Within DFT-r2SCAN, KDy2NiO5 (space group Pnma, orthorhombic) is found to have a theoretical density of 7.10 g/cc and a ΔE vs. competing phases of 37 meV/atom.

AlTeBr (space group P21/c, monoclinic) was studied in G0W0 with spin-orbit coupling, where its calculated Eg equals 4.31 eV.

CsInBr2 (space group Pmm2, orthorhombic) was studied in r²SCAN+rVV10, where its calculated Eg equals 3.02 eV.

Cu2MnBr6 (space group C2/m) was studied in r²SCAN+U+rVV10 (remark: the magnetic order is undecided), where its maximum local moment m_max equals 4.48 Bohr magnetons, its saturation magnetization equals 0.16 T, its abs((N_↑ − N_↓)/(N_↑ + N_↓)) at EF equals 92 % and its FM stabilisation energy against the most favourable competing order equals 0.0 meV per magnetic atom.

BaSn3 (space group P63/mmc, hexagonal) was studied in DFT-PBE, where its theoretical density equals 6.32 g/cc, its ΔE vs. competing phases equals -18 meV/atom, its cohesive energy Ec equals 3.32 eV atom⁻¹ and its density of states at the Fermi level equals 0.43 per eV per atom.

Rb2Ge2O3 (space group R-3m) was studied in derived from G0W0@HSE06, where its Eg(G0W0) − Eg(HSE06) equals 1.13 eV.

Within r²SCAN+rVV10, BaAg2Hg2S4 (space group P4/nbm, tetragonal) is found to have a magnetic moment of 0.00 Bohr magnetons per atom.

CdSnAs2 (space group P-4m2, tetragonal) was studied in DFT-r2SCAN, where its ΔHf equals -0.18 eV atom⁻¹. Measurements on CdSnAs2 (I-42d) find a formation enthalpy of -60.7 kJ/mol, or -0.157 eV/atom.

Within r²SCAN+rVV10, Tl2SnS3 (space group C2/m, monoclinic) is found to have a magnetic moment of 0.00 Bohr magnetons per atom.

Li3Ni2H10 (space group Fmmm, orthorhombic) was studied in DFT-r2SCAN, where its ΔHf equals -0.18 eV atom⁻¹.

Within HSEsol, Li2CdAl2Te5 (space group P3m1) is found to have an atomic volume of 28.3 Å³ per atom.

Li2Th3Sb2O4 (space group R-3m, rhombohedral) was studied in DFT-r2SCAN, where its theoretical density equals 7.92 g/cc, its ΔE vs. competing phases equals 131 meV/atom and its cohesive energy Ec equals 5.99 eV atom⁻¹.

Within DFT-r2SCAN, CaNi3Mn4O12 (space group R3, rhombohedral) is found to have a magnetic moment of 0.30 Bohr magnetons per atom.

MgAu2Pb (space group P63/mmc, hexagonal) was studied in DFT-r2SCAN, where its magnetic moment equals 0.00 Bohr magnetons per atom.

Within DFT-r2SCAN, Ba2Zn(BO3)2 (space group R-3m, rhombohedral) is found to have a magnetic moment of 0.00 Bohr magnetons per atom.

scheelite LuVO4 was studied in DFT-PBE, where its atomic volume equals 11.7 Å³ per atom. Experimentally, LuVO4 (I41/amd) has a volume of 12.80 Å³/atom (298 K, diffraction).

TlTaSe3 (space group P63mc, hexagonal) was studied in DFT-HSE06, where its atomic volume equals 28.3 Å³ per atom.

Within r²SCANh, K6Ca(NO3)8 (space group R3m, rhombohedral) is found to have a ΔHf of -1.03 eV atom⁻¹.

Within DFT-r2SCAN, CaTb3MgSi3 (space group P-31m, trigonal) is found to have an atomic volume of 24.1 Å³ per atom.

Within r²SCANh, CsLiS (space group P63/mmc, hexagonal) is found to have an atomic volume of 27.7 Å³ per atom.

LiTlZn2S4 (space group I-4, tetragonal) was studied in DFT-HSE06, where its calculated direct gap Eg^dir equals 2.19 eV.

Within DFT-r2SCAN, LiCuNi2O4 (space group P-1, triclinic) is found to have a maximum local moment m_max of 1.51 Bohr magnetons, a saturation magnetization of 0.00 T and an abs((N_↑ − N_↓)/(N_↑ + N_↓)) at EF of 0.0 %.

Within DFT-PBE, NaLa2FeO6 (space group P21/c, monoclinic) is found to have a theoretical density of 5.84 g/cc, a ΔE vs. competing phases of -33 meV/atom and a cohesive energy Ec of 5.74 eV atom⁻¹.

NaPS3 (space group P21, monoclinic) was studied in G0W0@r²SCAN, where its G0W0-corrected r2SCAN minimum direct band gap equals 4.82 eV and its ΔEg (direct minus fundamental, G0W0 from r²SCAN) equals 0.19 eV.

Ba3CdS4 (space group I-43m, cubic) was studied in HSEsol, where its atomic volume equals 26.1 Å³ per atom.

Within HSE06+D3, Ta2CS2 (space group R-3m) is found to have a calculated Eg of 0.00 eV.

CsRh2As2 (space group I4/mmm, tetragonal) was studied in r²SCAN+rVV10, where its magnetic moment equals 0.00 Bohr magnetons per atom.

Ni2FeSe4 (space group I-42m, tetragonal) was studied in DFT-r2SCAN, where its ΔHf equals -0.26 eV atom⁻¹.

Within DFT-PBE, Ni2S5 (space group P21, monoclinic) is found to have a magnetic moment of 0.00 Bohr magnetons per atom.

SrSO3 (space group R3m) was studied in DFT-r2SCAN, where its ΔHf equals -2.20 eV atom⁻¹. Measurements on SrSO3 (phase not stated) find a formation enthalpy of -1177 kJ/mol (298 K).

MgWO4 (space group Imma, orthorhombic) was studied in DFT-r2SCAN, where its atomic volume equals 12.9 Å³ per atom. When MgWO4 (P2/c) is measured, the volume is 11.00 Å³/atom (diffraction).

Within DFT-r2SCAN, CrU2N2 (space group I4/mmm, tetragonal) is found to have a magnetic moment of 0.30 Bohr magnetons per atom.